Simulation summary

Cu2FeGeS4 in Pmn21
functional: r2SCAN
volume: 18.5 Å³ per atom
experiment: Cu2FeGeS4 (I-42m): volume 18.63 Å³/atom (diffraction)

RhVMg in P4/nmm, no. 129
functional: r2SCAN
volume: 15.4 Å³ per atom

Hg3Tl2F8 in C2/m, no. 12
functional: r2SCAN
volume: 20.0 Å³ per atom

MnCr4Te8 in R-3m
functional: r²SCAN+rVV10
volume: 26.1 Å³ per atom

CsNaC2 in Pbcm
functional: r2SCAN
volume: 23.4 Å³ per atom

Ti4C2AsS in P-6m2
functional: r2SCAN
volume: 12.9 Å³ per atom

InCuPdRh in F-43m, no. 216
functional: r2SCAN
volume: 14.9 Å³ per atom

CaReF6 in R-3
functional: r2SCAN
volume: 16.5 Å³ per atom